Simulation summary

Task: estimate the DFT-r2SCAN result for Co10SnB3 in Fm-3m.
Answer: ΔEf -0.04 eV/atom

Task: estimate the DFT-r2SCAN result for Pd₇B₃ in P6₃mc.
Answer: ΔEf -0.25 eV/atom

Task: estimate the DFT-HSE06 result for K₄CdAs₂ in R3̄m.
Answer: ΔEf -0.47 eV/atom

Q: What does DFT-r2SCAN give for CeAg₂Si₂ in I4/mmm?
A: The ΔEf is -0.45 eV/atom.

Q: What does DFT-r2SCAN give for Mn3CoRu9 in P1?
A: The ΔEf is 0.07 eV/atom.

Q: What does r2SCAN+U give for Ca₃CuFe₁₂Ti₁₆O₄₈ in P1?
A: The ΔEf is -2.69 eV/atom.

Task: estimate the DFT-r2SCAN result for CoRu₆In in P4/mmm.
Answer: ΔEf 0.23 eV/atom

Q: What does DFT-r2SCAN give for La₂PdAl₄Ge₂ in I4/mmm?
A: The ΔEf is -0.73 eV/atom.

Q: What does DFT-r2SCAN give for La₃PtSi₃ in Imm2?
A: The ΔEf is -0.97 eV/atom.

Task: estimate the DFT-r2SCAN result for Gd₁₂Nb₃PO₂₈ in C2/m.
Answer: ΔEf -3.49 eV/atom

Task: estimate the DFT-r2SCAN result for Pr2Ni2Ag in Cmmm.
Answer: ΔEf -0.28 eV/atom

Task: estimate the r2SCAN+rVV10 result for PdN₆O₁₄ in P2₁/c.
Answer: ΔEf -0.24 eV/atom

Q: What does DFT-r2SCAN give for FePd3 in I4/mmm?
A: The ΔEf is -0.15 eV/atom.
Measurements on FePd3 (Pm-3m) find a formation enthalpy of -63.99 kJ/mol (high-temperature direct synthesis calorimetry).

Q: What does DFT-HSE06 give for Sr₂ZnN₂ in I4/mmm?
A: The ΔEf is -0.53 eV/atom.

Q: What does r2SCAN+D4 give for Ac₃N₂ in R3̄m?
A: The ΔEf is -1.07 eV/atom.

Task: estimate the DFT-r2SCAN result for Zr4Rh7Ge6 in Im-3m.
Answer: ΔEf -0.92 eV/atom

Task: estimate the DFT-r2SCAN result for Pt₆As in P4/mmm.
Answer: ΔEf -0.09 eV/atom

Task: estimate the DFT-r2SCAN result for MgRuSn₂ in Cmcm.
Answer: ΔEf -0.18 eV/atom

Task: estimate the DFT-r2SCAN result for MgRh₂S₄ in Fd3̄m.
Answer: ΔEf -0.89 eV/atom

Q: What does r2SCAN0 give for ScMoO₄ in C2/m?
A: The ΔEf is -2.80 eV/atom.

Task: estimate the DFT-r2SCAN result for WMo in Cmmm.
Answer: ΔEf 0.00 eV/atom

Q: What does DFT-r2SCAN give for Hf₃GaC in Cmcm?
A: The ΔEf is -0.77 eV/atom.

Task: estimate the DFT-r2SCAN result for Ba₃Ga₂O₆ in P2₁/c.
Answer: ΔEf -2.59 eV/atom

Task: estimate the DFT-r2SCAN result for Zr₂GeN in P6₃/mmc.
Answer: ΔEf -1.28 eV/atom

Q: What does DFT-r2SCAN give for magnesium chromate in I4₁/a?
A: The ΔEf is -2.16 eV/atom.
In experiments on MgCrO4 (phase not stated), the formation enthalpy is -321.1 kcal/mol (298 K).

Task: estimate the DFT-r2SCAN result for Ni₆Zn₅Al in P2/m.
Answer: ΔEf -0.33 eV/atom

Q: What does DFT-r2SCAN give for Y₂CoGe₆ in Cmmm?
A: The ΔEf is -0.46 eV/atom.

Task: estimate the DFT-r2SCAN result for SrInAs in P4/nmm.
Answer: ΔEf -0.90 eV/atom

Q: What does HSEsol give for Sr3Sc4O9 in R3?
A: The ΔEf is -3.47 eV/atom.

Task: estimate the r2SCAN+rVV10 result for Na₃In₂Sb₃ in P2₁/m (NSP calculation).
Answer: ΔEf -0.39 eV/atom

Task: estimate the r2SCAN+U result for LiNiFeO4 in C2/c.
Answer: ΔEf -1.42 eV/atom

Task: estimate the DFT-r2SCAN result for KAg6Se4 in I4/mmm.
Answer: ΔEf -0.31 eV/atom